First-principles data

At the HSE06 level, V₁₆SnNi₄Cu₃O₄₈ [C2] shows a volume of 13.5 Å³/atom.
At the r²SCAN+rVV10 level, In₂ZnCu₂S₅ [Cm] shows a volume of 20.6 Å³/atom.
At the r2SCAN level, Co5Ru11 [P4/mmm] shows a volume of 12.7 Å³/atom.
According to r2SCAN, MoYB₄ [Pbam] has a volume of 10.6 Å³/atom. As measured, it has a volume of 10.51 Å³/atom (diffraction).
According to r2SCAN, In₇Ba₂Ge [P4̄m2] has a volume of 29.6 Å³/atom.
At the r²SCAN+rVV10 level, Ag3SnTe4 [I-42m] shows a volume of 32.1 Å³/atom.
According to r2SCAN, Na4OI2 [I4/mmm] has a volume of 24.4 Å³/atom. Experiment gives it a volume of 24.67 Å³/atom (diffraction).
According to r²SCANh, Sn₂₄Ge₇O₄₀C [P1] has a volume of 16.7 Å³/atom.
According to r²SCAN+rVV10, Mg₂BN₂Br [C2/c] has a volume of 15.3 Å³/atom.
At the HSE06+D3 level, potassium phosphide [P6₃/mmc] shows a volume of 32.1 Å³/atom.
At the r²SCAN+rVV10 level, BiK₃Te₃ [P2₁3] shows a volume of 38.7 Å³/atom. In experiments on it, the volume is 39.82 Å³/atom (diffraction).
At the r²SCAN+rVV10 level, Ca₂PO₃N [Pnma] shows a volume of 12.2 Å³/atom.
According to r²SCAN+rVV10, HgZnGe2As4 [I-4] has a volume of 23.6 Å³/atom.
At the r²SCAN+U level, TaCr₇Ho₈O₃₂ [I4̄2m] shows a volume of 13.1 Å³/atom.
According to r2SCAN, GaRu₃Co [Cm] has a volume of 13.2 Å³/atom.
At the r²SCAN+rVV10 level, La2MgGeO6 [R-3] shows a volume of 11.6 Å³/atom.
At the r2SCAN level, LaCuSn [P63/mmc] shows a volume of 25.2 Å³/atom.
At the r²SCAN+rVV10 level, Tl₇Er [P4/mmm] (spin-restricted) shows a volume of 27.2 Å³/atom.
According to r2SCAN, NaAsS₂ [R3̄] has a volume of 24.6 Å³/atom. As measured, NaAsS2 (P21/c) has a volume of 23.00 Å³/atom (diffraction).
At the r2SCAN level, PdMnGe [P6̄2m] shows a volume of 15.4 Å³/atom. Experiment gives PdMnGe (P-62m) a volume of 15.17 Å³/atom (diffraction).
According to r2SCAN, In₄GeS₃ [I4/mmm] has a volume of 22.1 Å³/atom.
According to r²SCAN+rVV10, In₂₀Au₃MnSe₃₂ [Fmm2] has a volume of 28.2 Å³/atom.
According to r2SCAN, TaGe32Si31 [P-43m] has a volume of 21.5 Å³/atom.
According to r2SCAN, TiZrGe [I4/mmm] has a volume of 18.3 Å³/atom.